1. Y₄HfZr₃Sb₄ (C2/m, #12): DFT-r2SCAN theoretical density 7.081 g/cm3, mean NN distance 3.062 Å, lattice parameter a 6.044 Å, b-axis lattice constant 16.63 Å, unit-cell parameter c 6.043 Å, conventional-cell β 90.17 deg
2. ZrRu₂Sn (Fm-3m, #225), under biaxial strain of -1% in the (001) plane: DFT-r2SCAN theoretical density 10.41 g/cm3, mean NN distance 2.775 Å, shortest Zr–neighbor distance in the first coordination shell 2.775 Å, first-shell Zr bond distance (max.) 2.775 Å, ε_zz (z normal to the (001) plane) 0.753 %
3. KRb₃Sr₄Bi₄ (I4mm, #107): DFT-HSE06 theoretical density 4.292 g/cm3, mean NN distance 3.480 Å, lattice parameter a 8.104 Å, unit-cell parameter c 17.46 Å, nearest-neighbor distance averaged over Rb atoms 3.693 Å, nearest-neighbor distance averaged over K atoms 3.636 Å
4. Lu₂InGe (Amm2, #38): DFT-r2SCAN theoretical density 9.443 g/cm3, mean NN distance 2.854 Å, lattice parameter a 4.031 Å, b-axis lattice constant 4.331 Å, unit-cell parameter c 10.82 Å, average nearest-neighbor distance at the 7-coordinate Lu site 3.078 Å
5. Hf₃MoCN₃ (Pm-3m, #221): DFT-r2SCAN theoretical density 12.29 g/cm3, mean NN distance 2.262 Å, lattice parameter a 4.525 Å, average nearest-neighbor distance at the 6-coordinate Mo site 2.262 Å
6. Ca₂Mg₄Te₅S (C2/m, #12): DFT-PBEsol theoretical density 4.505 g/cm3, mean NN distance 2.885 Å, lattice parameter a 21.84 Å, b-axis lattice constant 4.182 Å, unit-cell parameter c 7.244 Å, conventional-cell β 109.2 deg
7. ZnGa₂ZrN₄ (I-4, #82): DFT-HSE06 theoretical density 5.851 g/cm3, mean NN distance 1.983 Å, lattice parameter a 4.686 Å, unit-cell parameter c 9.103 Å, average nearest-neighbor distance at the 4-coordinate Ga site 1.956 Å
8. half-Heusler TiPtSn: DFT-r2SCAN theoretical density 10.12 g/cm3, mean NN distance 2.682 Å, lattice parameter a 6.193 Å, average nearest-neighbor distance at the 4-coordinate Sn site 2.682 Å [measured: a = 6.16 Å (diffraction)]
9. Mg2V2O7 (C2/m): DFT-r2SCAN theoretical density 3.299 g/cm3, mean NN distance 1.778 Å, lattice parameter a 6.334 Å, b-axis lattice constant 8.622 Å, unit-cell parameter c 4.950 Å, conventional-cell β 102.2 deg [measured: Mg2V2O7 (triclinic, P-1): density 3.26 g/cm³ (calculated from unit cell, X-ray)]
10. ZnCdC₂N₄ (R-3m, #166), (2,2) superlattice: DFT-r2SCAN theoretical density 4.483 g/cm3, mean NN distance 1.492 Å, lattice parameter a 3.390 Å, unit-cell parameter c 57.56 Å, mean bond length at the Cd site for 6-fold coordination 2.336 Å, mean bond length at the Zn site for 6-fold coordination 2.228 Å
11. SrAg₂Zn₂ (I4/mmm, #139): DFT-PBEsol theoretical density 6.889 g/cm3, mean NN distance 2.727 Å, lattice parameter a 4.505 Å, unit-cell parameter c 10.31 Å, average nearest-neighbor distance at the 16-coordinate Sr site 3.422 Å
12. CuCd2GaSe4 (I-4): DFT-HSE06 theoretical density 5.516 g/cm3, mean NN distance 2.490 Å, lattice parameter a 5.901 Å, unit-cell parameter c 11.65 Å, average nearest-neighbor distance at the 4-coordinate Se site 2.549 Å
13. Na₂YScS₄ (P-3m1, #164): DFT-r2SCAN theoretical density 2.956 g/cm3, mean NN distance 2.731 Å, lattice parameter a 3.856 Å, unit-cell parameter c 13.44 Å, average nearest-neighbor distance at the 6-coordinate Na site 2.915 Å
14. Ag2In2Zr2TeSe5 (Pm): DFT-r2SCAN theoretical density 5.976 g/cm3, mean NN distance 2.769 Å, lattice parameter a 8.776 Å, b-axis lattice constant 3.997 Å, unit-cell parameter c 9.517 Å, conventional-cell β 106.8 deg
15. NaLiBaSnO₄ (I-4, #82): DFT-r2SCAN theoretical density 4.881 g/cm3, mean NN distance 2.110 Å, lattice parameter a 5.712 Å, unit-cell parameter c 7.298 Å, mean bond length at the Li site for 4-fold coordination 2.034 Å, mean bond length at the Na site for 4-fold coordination 2.322 Å
16. Ba₆NaCd₂In₃ (Immm, #71): DFT-PBEsol theoretical density 5.299 g/cm3, mean NN distance 3.592 Å, lattice parameter a 5.926 Å, b-axis lattice constant 8.426 Å, unit-cell parameter c 17.78 Å, mean bond length at the Cd site for 8-fold coordination 3.588 Å
17. CsRb2K3TeS2Se3 (P1): DFT-HSE06 theoretical density 3.029 g/cm3, mean NN distance 2.882 Å, lattice parameter a 8.212 Å, b-axis lattice constant 8.272 Å, unit-cell parameter c 8.268 Å, mean bond length at the Rb site for 12-fold coordination 4.026 Å
18. Ca2NH (R3m): DFT-HSE06 theoretical density 2.396 g/cm3, mean NN distance 2.457 Å, lattice parameter a 3.522 Å, unit-cell parameter c 18.42 Å, average nearest-neighbor distance at the 6-coordinate Ca site 2.558 Å
19. NbPtAg₄ (F-43m, #216): DFT-r2SCAN theoretical density 11.62 g/cm3, mean NN distance 2.779 Å, lattice parameter a 7.438 Å, average nearest-neighbor distance at the 6-coordinate Ag site 2.630 Å
20. Tl₂HgTe₂ (P2₁/m, #11): DFT-PBEsol theoretical density 9.149 g/cm3, mean NN distance 3.026 Å, lattice parameter a 6.314 Å, b-axis lattice constant 4.443 Å, unit-cell parameter c 11.26 Å, conventional-cell β 96.58 deg
21. LaRhCo₂ (R-3m, #166): DFT-r2SCAN theoretical density 7.784 g/cm3, mean NN distance 2.535 Å, lattice parameter a 4.218 Å, unit-cell parameter c 14.94 Å, average nearest-neighbor distance at the 6-coordinate Rh site 2.453 Å
22. LaSrMgIn (F-43m, #216): DFT-r2SCAN theoretical density 4.654 g/cm3, mean NN distance 3.486 Å, lattice parameter a 8.051 Å, average nearest-neighbor distance at the 8-coordinate La site 3.486 Å
23. Be₃HgTe₄ (P-43m, #215), under biaxial strain of -1.5% in the (110) plane: DFT-r2SCAN theoretical density 6.100 g/cm3, mean NN distance 2.498 Å, shortest Hg–neighbor distance in the first coordination shell 2.730 Å, first-shell Hg bond distance (max.) 2.737 Å, ε_zz (z normal to the (110) plane) 1.069 %
24. Y2HfTi3Ir4 (C222): DFT-r2SCAN theoretical density 10.63 g/cm3, mean NN distance 2.683 Å, lattice parameter a 6.056 Å, b-axis lattice constant 10.79 Å, unit-cell parameter c 6.066 Å, mean bond length at the Ti site for 4-fold coordination 2.557 Å